Calculated properties

According to HSE06 hybrid DFT, tellurium incorporated on the chlorine sublattice (site 2 of 2) in Rb$_4$AuICl$_2$ (P2/m, no. 10) (substituted fraction x = 1/8) has a calculated largest spacing between adjacent energy levels near the Fermi level of 2.349 eV, a calculated energy gap between occupied and unoccupied states of 1.193 eV and a total spin moment per cell of 1 μ_B.
At the r2SCAN meta-GGA level, a neutral silver vacancy (site 2 of 2) in Ag$_2$TlBiCl$_6$ (R3, no. 146) (supercell of 30 atoms) shows a calculated largest spacing between adjacent energy levels near the Fermi level of 2.937 eV and a calculated energy gap between occupied and unoccupied states of 0.000 eV.
According to DD-RSH-CAM, P substituting for Sb (next to 1 Al, 2 Ga and 1 In) in InGa4AlSb6 (P2) (1 in 24) has a calculated largest spacing between adjacent energy levels near the Fermi level of 0.703 eV and a calculated energy gap between occupied and unoccupied states of 0.703 eV.
According to RS-DDH, chalcopyrite AIS has a calculated largest spacing between adjacent energy levels near the Fermi level of 1.500 eV and a calculated energy gap between occupied and unoccupied states of 1.500 eV. As measured, AgInS2 (I-42d) has a band gap of 1.87 eV (tetragonal chalcopyrite).
According to r2SCAN0, orthorhombic bismuth metasilicate (Cmc2$_1$, no. 36) has a calculated largest spacing between adjacent energy levels near the Fermi level of 5.159 eV and a calculated energy gap between occupied and unoccupied states of 5.159 eV.
At the DD-RSH-CAM level, platinum incorporated on the lithium sublattice (site 3 of 3) in Li$_3$TaO$_4$ (lithium orthotantalate) (P2/c, no. 13) (substituted fraction x = 1/12) (remark: doubtful) shows a calculated largest spacing between adjacent energy levels near the Fermi level of 4.055 eV. Measurements on undoped Li3TaO4 (alloy, Fm-3m) find a band gap of 4.65 eV.
According to r2SCAN meta-GGA, Sb substituting for S in CsAuS (Cmcm) (1 in 8) has a calculated largest spacing between adjacent energy levels near the Fermi level of 1.376 eV and a calculated energy gap between occupied and unoccupied states of 0.628 eV.
According to HSE06 hybrid DFT, Ti2Ru3Sb2 (R3m) has a calculated largest spacing between adjacent energy levels near the Fermi level of 1.111 eV and a calculated energy gap between occupied and unoccupied states of 1.111 eV.